Simulation summary

Cs2KTiF6 (Fm-3m, cubic)
functional: PET-OMat-S (machine-learned potential)
cell volume per atom: 19.8 Å^3/atom
expt.: volume = 18.93 Å³/atom (diffraction)

Sn2TiO4 (P42/mbc, tetragonal), -3% uniaxial strain along [110]
functional: DFT (r2SCAN)
cell volume per atom: 15.2 Å^3/atom